compound	symmetry	system	functional	result	lab value
TlLi3Cl6	C2/m	-	r²SCAN+rVV10	ε(0) 9.9	-
K2LiCuF6	Fm-3m	-	a learned potential, Reuss's bound at 300 K, on a structure that the potential relaxed and DFT didn't	K_R (300 K, MLIP) 50.1 GPa	-
Ca2Tl	P63/mmc	-	r2SCAN	magnetic moment per atom 0.00 μB/atom	-
BaGe2B2O8	P-3c1	-	PBEsol	ρ 4.24 g cm⁻³	-
hexagonal La2O3	P-3m1	carriers: both	a model fitted to full electron-phonon transport (PBEsol, on bands fitted to HSE06's, with spin-orbit coupling)	highest direction-averaged hole power factor (PF), modeled by a fit to full matrix elements 9.6 μW/(cm K²)	-
L12 ScIr3	Pm-3m	-	r2SCAN	width of the photon-energy range with indefinite permittivity 0.00 eV; C* 14; L* value 86; colour coordinate a* -7; color coordinate b* 12; smallest eigenvalue of the plasma frequency tensor 6.47 eV	-
BeNa2I4	Fd-3m	-	HSE06	theoretical minimum direct band gap 3.99 eV; theoretical electronic band gap E_g with SOC included 3.62 eV	-
Ba2CaHg2	P4/mbm	-	r²SCAN+rVV10	width of the photon-energy range with indefinite permittivity 0.00 eV; C* 16; L* value 82; colour coordinate a* -3; color coordinate b* 16; smallest eigenvalue of the plasma frequency tensor 2.59 eV	-
P2S3	C2	-	HSE06	theoretical energy band gap 2.67 eV	-
TaHg3F6	P-31m	-	r2SCAN	smallest eigenvalue of the plasma frequency tensor 0.07 eV; solar-weighted absorptance of a planar surface 35 %	-
NbCl5	I4/m	-	r²SCAN+rVV10	enthalpy of formation -1.47 eV/atom	NbCl5 (C2/m): formation enthalpy = -798 kJ/mol, or -1.38 eV/atom
WAs2	C2/m	-	r2SCAN	ρ 10.86 g cm⁻³; decomposition energy (negative if stable) 17 meV atom⁻¹; crystal binding energy relative to isolated atoms 4.63 eV/atom; DOS at E_F 0.35 per eV per atom	-
MoVB3	Cmcm	-	r2SCAN	enthalpy of formation -0.66 eV/atom	-
CaB2O4	C2	-	HSE06	theoretical minimum direct band gap 7.19 eV	-
Zn3ONBr	P3m1	-	r²SCAN+rVV10	magnetic moment per atom 0.00 μB/atom	-
Ga2InTlBa	I-4m2	-	r2SCAN	ρ 7.40 g cm⁻³; decomposition energy (negative if stable) 26 meV atom⁻¹; crystal binding energy relative to isolated atoms 2.88 eV/atom; DOS at E_F 0.17 per eV per atom	-
NiHf2P	Amm2	-	PBEsol	magnetic moment per atom 0.00 μB/atom	-
CrNb4Ge3	I4/mcm	-	r²SCAN, from the Fermi surface	⟨ħω_p⟩ 1.99 eV	-
TlSe-type InKS2	I4/mcm	-	r2SCAN	cell volume per atom 25.7 Å3/atom	InKS2 (C2/c): volume = 27.91 Å³/atom (diffraction)
VCuLi2S4	P-42m	-	r2SCAN	cell volume per atom 23.5 Å3/atom	-
CaLu3Pd4	Im-3m	-	r2SCAN	enthalpy of formation -0.86 eV/atom	-
MgWP2	R-3m	-	r²SCAN+rVV10	ρ 6.96 g cm⁻³; decomposition energy (negative if stable) 53 meV atom⁻¹; crystal binding energy relative to isolated atoms 4.86 eV/atom	-
cubic BN	-	-	r²SCAN, of the electrons alone	birefringence 0.000; optical refractive index 2.109	refractive index = 2.11 (cubic, at 500 nm, 298 K); BN (hexagonal layered (hBN), P63/mmc): size of the birefringence = 0.9 (single crystal, at 250 nm, optically negative, imaging spectroscopic ellipsometry)
Zn2MgY2	I4/mmm	wavelength: 250, thickness: 10	r2SCAN	smallest eigenvalue of the plasma frequency tensor 3.11 eV; energy E_pl of the lowest-lying plasmon 12.07 eV; L* value 84; width of the photon-energy range with indefinite permittivity 0.00 eV	-